Simulation summary

velikite (Cu2HgSnS4)
functional: MACE-MPA-0 (machine-learned potential)
average volume per atom: 22 Å³ per atom

V4MnGeSi2 (I4/mcm, no. 140)
functional: DFT (PBE)
formation energy from the elements: -0.4 eV/atom

Ti2InN MAX phase, [0001] axis strained uniaxially by +1.5%
functional: DFT-LDA
density of electronic states g(E) within roughly 0.2 eV on either side of the Fermi level: 0.516 states/eV per atom
elastic strain energy: 1.700 meV atom⁻¹
axial stress under uniaxial loading (tensile positive): 2.961 GPa

Ni3Pd (Fm-3m)
functional: revPBE
magnetic moment per atom: 0.5 Bohr magnetons per atom
experimental value: Ni0.75Pd0.25 (alloy, Fm-3m): saturation moment per atom 0.59 μB

MnFePdNi5 (Immm), +2.4% biaxial strain in the (010) plane
functional: DFT (PBEsol)
magnetic moment per atom: 1.2 Bohr magnetons per atom

La2TiRuO6 (P4/mmm, no. 123)
functional: DFT (PBE)
formation energy from the elements: -2.6 eV/atom

LaIr3Ge2 (P6/mmm, no. 191)
functional: DFT (PBEsol)
lattice parameter a: 5.632 Å
c: 3.803 Å
calculated density: 13.68 g/cm³
average nearest-neighbor distance ⟨dNN⟩: 2.627 Å
shortest center-to-vertex distance in the Ir coordination polyhedron: 2.502 Å
maximum first-shell Ir–neighbour separation r_max: 2.816 Å

ReW3Se4Te4 (P3m1, no. 156)
functional: r²SCAN+rVV10
formation energy from the elements: -0.2 eV/atom

Co3Ni3Sn4TeS3 (Cm, no. 8), -2.4% strain along the [010] axis, no transverse cell relaxation
functional: DFT (PBEsol)
density of electronic states g(E) within roughly 0.4 eV on either side of the Fermi level: 0.633 states/eV per atom
elastic strain energy: 4.683 meV atom⁻¹
axial stress under uniaxial loading (tensile positive): -4.172 GPa

InS, atomically thin sheet, uniaxial ΔL/L0 = +1.5% along the in-plane direction orthogonal to a shortest lattice vector
functional: HSE06@PBE
calculated bandgap energy: 2.3 eV

Ba3Ti2SnO9 (Cmm2, no. 35), [010] axis strained uniaxially by -1.2%
functional: rigid-ion Morse (force field)
remark: doubtful
average volume per atom: 13 Å³ per atom

ordered PbTe0.5S0.5 (P4/mmm, no. 123), +3.6% shear, axes [110] and [001]
functional: mBJ
calculated direct gap Eg,dir: 0.645 eV

CdI2-type HfSe2, under biaxial strain of +1.6% in the (0001) plane, other dimensions fixed
functional: PET-OMAD-S+D3(BJ) (machine-learned potential)
remark: without LO-TO splitting
highest-frequency Γ mode without LO–TO splitting: 217 cm⁻¹

LaInSb (I41md, no. 109), external pressure of 1 GPa
functional: LDA+SOC
density of electronic states g(E) within roughly 0.2 eV on either side of the Fermi level: 0.444 states/eV per atom

HfTaMoC3 (P3m1)
functional: DFT (PBEsol)
density of electronic states g(E) within roughly 0.4 eV on either side of the Fermi level: 0.376 states/eV per atom

alpha-MnTe (P63/mmc), -1% biaxial strain in the (0001) plane
functional: DFT (PBEsol)
mean Fermi velocity ⟨vF⟩: 3.123 10⁵ m/s
maximum atom-resolved spin moment: 3.996 μB
experimental value: unstrained MnTe (NiAs type, P63/mmc): ordered moment 5 μB (for Mn)

ordered Ta0.5Nb0.5C (P-6m2, no. 187), (0001) plane strained biaxially by +1.6%
functional: r2SCAN meta-GGA
average volume per atom: 13 Å³ per atom

La2YAlO6 (Pm, no. 6)
functional: HSE03
calculated bandgap energy: 4.4 eV

NaCuO (P4/mmm, no. 123)
functional: DFT (PBE)
formation energy from the elements: -0.9 eV/atom

Ni2Ge (P63/mmc, no. 194)
functional: DFT (PBE)
calculated density: 8.821 g/cm³
average nearest-neighbor distance ⟨dNN⟩: 2.399 Å
lattice parameter a: 4.028 Å
c: 5.092 Å
Ni-site bond distance averaged over the first neighbor shell: 2.595 Å
experimental value: a = 3.95, c = 5.04 Å (NiAs type, composition may deviate from nominal)

SnHfO2S (P4/mmm, no. 123), external pressure of 2 GPa
functional: r2SCAN meta-GGA
average volume per atom: 17 Å³ per atom

SiC (P3m1, no. 156)
functional: DFT (PBE)
calculated bandgap energy: 0.0 eV
experimental value: SiC (8-layer polytype, P63mc): band gap 2.8 eV (optical)

BiPO4 (Cmmm, no. 65)
functional: DFT (PBEsol)
average volume per atom: 12 Å³ per atom
experimental value: BiPO4 (P21/m): volume 13.44 Å³/atom (diffraction)

LiHg2Al2 (P4/nmm)
functional: PET-OMAD-S (machine-learned potential)
remark: without LO-TO splitting
highest-frequency Γ mode without LO–TO splitting: 338 cm⁻¹